Formula	Space group	System	Functional	Remark	Result	experiment
C	-	sheet, +2% uniaxial strain in its plane, at right angles to a shortest lattice vector	non-SCC DFTB+LJ (tight binding)	doubtful: the k-mesh, or the interpolation on it, may be too coarse; without LO-TO splitting	top optical phonon 1708 cm-1	-
ordered In<sub>0.5</sub>Ga<sub>0.5</sub>O	R3m	-	rev-vdW-DF2	-	density 5.524 g/cm³; mean distance to the nearest neighbour 1.984 Å; lattice constant a 3.210 Å; lattice constant c 21.89 Å; mean distance from the In site to its 3 nearest neighbours 2.331 Å	-
HfMo2N3	P63/mmc	-	r²SCAN	-	density of states within about 0.4 eV of the Fermi level 0.315 states/eV per atom	-
ordered AlAs<sub>0.5</sub>Sb<sub>0.5</sub>	P-4m2	P-4m2 ordering	GGA-PBEsol	-	volume 26.0 Å³/atom	-
Cs3LuBr6	Fm-3m	-	SevenNet-l3i5 (machine-learned potential)	-	volume 46.8 Å³/atom	-
La2RuAlO6	I4/m	-	GGA-PBEsol	-	volume 11.4 Å³/atom	-
MoSTe	-	2D form	HSE06@PBE	doubtful	ionization energy 6.02 eV	-
Pb2ZrTiO6	Fm-3m	-	r²SCAN	doubtful: it includes the strain energy of another functional's geometry	energy of formation -2.64 eV/atom	-
HfTi<sub>2</sub>	C2/m	under uniaxial strain of +2.4% in the [001] direction, other dimensions fixed	GGA-PBE	-	mean distance to the nearest neighbour 2.935 Å; shortest distance from Hf to its first shell of neighbours 2.957 Å; longest distance from Hf to its first shell of neighbours 3.153 Å	-
Ni<sub>3</sub>Pt<sub>2</sub>Mn	P4/mmm	-	GGA-PBEsol	doubtful	density of states within about 0.2 eV of the Fermi level 1.316 states/eV per atom	-
GaN	-	+2% (0001) biaxial strain	Stillinger-Weber (force field)	-	volume 11.8 Å³/atom	unstrained GaN (P63mc): volume = 11.52 Å³/atom (diffraction)
Li3Pt	Fm-3m	-	GGA-PBEsol	-	density 6.636 g/cm³	-